DFT results

When MnCN2 in R-3m is calculated with hybrid DFT (HSE06), the calculated band gap is 3.3 eV. In the lab, it shows a band gap of 3.4 eV (powder, 295 K, N K-edge X-ray emission and absorption). When ordered Bi2Te1.5Se1.5 in Pmn21 (NSP calculation) is calculated with r2SCAN+rVV10, the density is 7.57 g/cm³ and the cohesive energy is 2.89 eV/atom. When YbGa2 in Imma is calculated with DFT (r2SCAN), the net magnetic moment is 0.0 μB/atom. We ran DFT-PBE on Co2Al2Si in P-4c2 and found that its net magnetic moment is 0.0 μB/atom. When BaAlSiH in P3m1 is calculated with r2SCAN+rVV10, the volume is 21 Å³/atom. When Au2SeO4 in I41/a (NSP calculation) is calculated with DFT-PBE, the calculated least direct gap is 2.21 eV. When AgAsTeO6 in P312 is calculated with hybrid DFT (HSE06), the calculated band gap is 2.1 eV. We ran r2SCAN+U on FeCrSiO5 in C2/c and found that its net magnetic moment is 0.2 μB/atom. When YCo2 in I41/amd is calculated with r2SCAN with spin-orbit coupling, self-consistent, the self-consistent anisotropy constant K in r2SCAN is 0.53 MJ/m³ and the self-consistent anisotropy energy per magnetic atom in r2SCAN is 0.085 meV. When RbHgF3 in P4/mmm is calculated with DFT (r2SCAN), the calculated band gap is 2.4 eV. When Th2PaTc2 in R-3 is calculated with DFT (r2SCAN), the formation energy is -0.2 eV/atom. We ran DFT-PBEsol on Re6MnFe in Cmcm and found that its formation energy is 0.1 eV/atom. We ran DFT-PBE on famatinite Cu3SbS4 in I-42m and found that its calculated band gap is 0.0 eV. In the lab, it shows a band gap of 0.74 eV (famatinite, 298 K). When LaAlH6 in R-3m is calculated with DD-r2SCANH with spin-orbit coupling, the excess of the least direct gap over the band gap by DD-r2SCANH is 0.62 eV. We ran DFT (r2SCAN) on UNpAlB6 in Pbam and found that its volume is 11 Å³/atom. When FrCeV2O7 in R3m is calculated with DFT (r2SCAN) (remark: the magnetic order is undecided), the largest atomic moment is 0.90 μB, the magnetisation is 0.05 T, the size of the spin polarisation at Fermi level is 78 % and the lead of parallel spins over the best other order is 0.0 meV per magnetic atom. We ran r2SCAN+U on NbVF6 in I4/mmm and found that its largest atomic moment is 2.19 μB, its magnetisation is 0.00 T and its lead of parallel spins over the best other order is -29 meV per magnetic atom. We ran DFT-PBE on rock-salt EuS and found that its calculated band gap is 0.0 eV. Measurements on it find an optical gap of 1.65 eV (rock salt, 4f-5d transition). We ran DFT-PBE on Sc3Ni3SbAs2 in P-62m and found that its formation energy is -0.9 eV/atom. When Gd5Ga3 in I4/mcm is calculated with DFT (r2SCAN), the formation energy is -0.5 eV/atom. When Na6Mn2Cl11 in P-1 is calculated with r2SCAN+U, the formation energy is -1.8 eV/atom. We ran DFT (r2SCAN) on LiMg2Rh2Sb in Amm2 and found that its density is 6.51 g/cm³, its energy above competing phases is 194 meV/atom, its cohesive energy is 3.53 eV/atom and its states at Fermi level is 0.41 per eV per atom. We ran DFT (r2SCAN) on Ruddlesden–Popper Na2La2Ti3O10 and found that its volume is 12 Å³/atom. Experimentally, it has a volume of 12.36 Å³/atom (diffraction). We ran DFT (r2SCAN) on GdFe3B2 in P6/mmm and found that its volume is 12 Å³/atom.